DFT results

1. LiSrAs (space group P4/nmm): GAM ΔEf -0.60 eV/atom
2. Mg2SrWO6 (space group C2/m), on the lattice of Cd2SrWO6: LAK calculated smallest direct gap 2.951 eV
3. trigonal NaLiZnSe₂ (space group #156): AM05 V/N 21.0 Å³/atom
4. tetragonal InGa₄Sb₅ (space group #119): PBEsol frequency of the lowest Γ-point optical mode (negative values denote imaginary frequencies) 36.45 cm⁻¹
5. monoclinic TiZrMoSi₆ (space group #3): PBEsol θD from elastic constants 679.0 K
6. β-zirconium monosilicide (space group #63), -1.2% uniaxial strain along [010]: r2SCAN length of lattice vector a 3.780 Å, lattice parameter b 9.826 Å, length of lattice vector c 3.767 Å, D_calc 5.665 g/cm³, mean distance to the closest neighbouring atom 2.577 Å, shortest bond length from Zr to its first coordination sphere 2.725 Å [experiment: ZrSi (Cmcm): a = 3.764, b = 9.917, c = 3.748 Å (diffraction, on the paper's own axes); unstrained ZrSi (B27 orthorhombic, Pnma): density = 5.56 g/cm³]
7. Cs2Ca2PAs (space group P4mm): r2SCAN length of lattice vector a 5.132 Å, length of lattice vector c 8.201 Å, D_calc 3.474 g/cm³, mean distance to the closest neighbouring atom 3.185 Å, average distance between P and its 4 nearest neighbours 2.907 Å
8. hexagonal Y₂Cu₂Te (space group #187): LDA ΔEf -0.73 eV/atom
9. orthorhombic Ti₄N₃O (space group #65): HSE06 ΔEf -2.03 eV/atom
10. zincblende beryllium telluride, -1.2% biaxial strain in the (110) plane: HSE06 calculated band-gap energy 2.54 eV [experiment: unstrained BeTe (zinc blende, F-43m): band gap = 2.8 eV (300 K, indirect, optical reflection)]
11. rhombohedral Sc₂In₂S (space group #166), -1.5% uniaxial strain along [11-20], other dimensions held: r2SCAN (remark: without LO-TO splitting) highest phonon wavenumber at q = 0 (without LO–TO splitting) 367 cm⁻¹
12. tetragonal AsSbOS₂ (space group #129): HSE06+D3(BJ) (remark: without LO-TO splitting) highest phonon wavenumber at q = 0 (without LO–TO splitting) 524 cm⁻¹